Simulation summary

| Crystal | Symmetry | Case | Functional | Remark | Result | lab value |
|---|---|---|---|---|---|---|
| rhombohedral KLiTa2S6 | R3 | - | MACE-MPA-0 (machine-learned potential) | - | energy of formation -0.93 eV per atom | - |
| orthorhombic HfSnO4 | Cmmm | under biaxial strain of +3% in the (001) plane, other dimensions fixed | r²SCAN | - | calculated smallest direct gap 2.370 eV | - |
| orthorhombic Ru3NiPt2Al6 | Cmmm | - | PBEsol | - | volume 13.3 Å³ per atom | - |
| norsethite BaMgC2O6 | R-3m | - | LAK | - | volume 12.2 Å³ per atom | volume = 12.21 Å³/atom (diffraction) |
| rhombohedral InCrO3 | R3c | (10-10) biaxial strain, ε = +2% | vdW-DF2 | - | net moment 0.60 μB per atom | - |
| rhombohedral Eu2InAl3 | R-3m | - | LDA | doubtful | density of states within about 0.2 eV of the Fermi level 1.069 states/eV per atom; spin polarisation near the Fermi level 54.95 % | - |
| orthorhombic HfNbTi2O8 | Cmm2 | uniaxial strain ε = -1% along [100] | PBEsol | - | density of states within about 0.4 eV of the Fermi level 0.345 states/eV per atom; spin polarisation near the Fermi level 40.14 %; largest spin moment on one atom 0.296 μB; energy relative to the unstrained cell 1.561 meV/atom; uniaxial stress, positive in tension -4.184 GPa | - |
| tetragonal Mg2SnSiN4 | I-4 | (001) biaxial strain, ε = -1% | HSE06@PBE | - | calculated band gap 3.44 eV | - |
| hexagonal Mn2SeTe | P-6m2 | - | LAK | - | net moment 0.00 μB per atom | - |
| CdMn2ZnSe4 | Pm | - | MACE-MPA-0 (machine-learned potential) | not the ground state | energy of formation -0.55 eV per atom | - |
| monoclinic MgZn3O4 | Pm | - | PBEsol | - | volume 11.8 Å³ per atom | - |
| HgMgS2 | P3m1 | - | SevenNet-l3i5+D3(BJ) (machine-learned potential) | - | lowest optical phonon at the zone centre (negative if imaginary) 47.83 cm⁻¹ | - |
| SnH | P42/mmc | - | LDA (VWN) | - | density of states within about 0.2 eV of the Fermi level 0.294 states/eV per atom; mean Fermi velocity 12.18 10⁵ m/s | - |
| alpha-germanium monosulfide | - | uniaxial strain ε = -1% along [001] | LDA | - | volume 18.8 Å³ per atom | unstrained GeS (Pnma): volume = 20.48 Å³/atom (diffraction) |
| orthorhombic AgCu2Sn | Pmn21 | (001) biaxial strain, ε = +0.5% | PBEsol | - | density of states within about 0.2 eV of the Fermi level 0.286 states/eV per atom; mean in-plane stress, positive in tension 0.831 GPa | - |
| monoclinic Ta2NbW2C5 | C2/m | uniaxial strain ε = -0.75% along [001] | r²SCAN | - | longest distance from W to its first shell of neighbours 2.322 Å; mean transverse strain 0.224 % | - |